Computed values

| crystal | symmetry | system | functional | volume [Å³ per atom] | measured |
|---|---|---|---|---|---|
| NiMoO5H | P-1 | - | r2SCAN+U | 12.3 | - |
| inverse perovskite InLu3N | - | - | PBE | 20.6 | volume 20.39 Å³/atom (diffraction) |
| KBaPb6 intermetallic | P-6m2 | NM calculation | r2SCAN+rVV10 | 33.3 | - |
| sodium cadmium oxide (Na2CdO2) | Ibam | - | PBE | 16.3 | - |
| Tl4TeO5 | I4/m | - | r2SCAN+rVV10 | 17.9 | - |
| lanthanum rhodium antimonide (La3Rh3Sb4) | I-43d | - | r2SCAN | 24.7 | - |
| ZnIn2S4 | P21 | - | r2SCAN+rVV10 | 24.5 | ZnIn2S4 (R3m): volume 22.90 Å³/atom (diffraction) |
| lutetium copper magnesium sulfide (LuCuMgS3) | Cmcm | - | HSEsol | 17.2 | - |